Simulation summary

CPb3 [P3m1]; DFT-PBEsol; formation energy from the elements 0.8 eV/atom
As2O3 [P31c], at 5 GPa; DFT-PBEsol (remark: without LO-TO splitting); ω_max(Γ) 712 cm^-1 [experiment: As2O3 (P21/c) at ambient pressure: highest zone-centre phonon = 814 cm⁻¹ (Raman)]
SnCoMnTi [F-43m], +3% biaxial (001) strain at constant perpendicular cell length; DFT-r2SCAN; average nearest-neighbor distance 2.660 Å; distance from manganese to the closest atom in its first coordination shell 2.660 Å; largest Mn–ligand distance in the first coordination shell 2.660 Å
Sn2Ag3Pd3 [P-6m2]; r2SCAN+rVV10; theoretical bandgap energy 0.0 eV
NiZnRuTa [Pmmm]; SCAN; electronic DOS in a window of about ±0.2 eV centered on the Fermi energy 0.570 states/eV per atom; average v_F 3.339 10⁵ m/s
Mg2GeTe4 [I-42m]; DFT-HSE06; formation energy from the elements -0.6 eV/atom
ZnCdK2F6 [Fm-3m]; DFT-r2SCAN; theoretical bandgap energy 4.1 eV
PtWZr6 [I4/mmm], ε = -2.4% along [110], all other strain components zero; DFT-HSE06; electronic DOS in a window of about ±0.2 eV centered on the Fermi energy 0.771 states/eV per atom; total energy per atom referenced to zero strain 8.386 meV atom⁻¹; applied uniaxial stress (σ > 0 for tension) -5.739 GPa
AgCu2W [P4/mmm], keeping the WPd2Ag lattice; DFT-r2SCAN; in-plane ρ_0 × λ (⊥ c) 9.457 10⁻¹⁶ Ω m²; ρ_0 × λ (∥ c) 17.78 10⁻¹⁶ Ω m²
TaAg3S3Te [R3m]; PET-MAD-S 1.6 (machine-learned potential) (remark: without LO-TO splitting); ω_max(Γ) 411 cm^-1
YCuOSe [P4/nmm], at 5 GPa; DFT-r2SCAN; V/N 16 A^3/atom
LiCsTeBr6 [P312]; DFT-r2SCAN; highest Γ-point phonon frequency of the simulation cell 250.4 cm^-1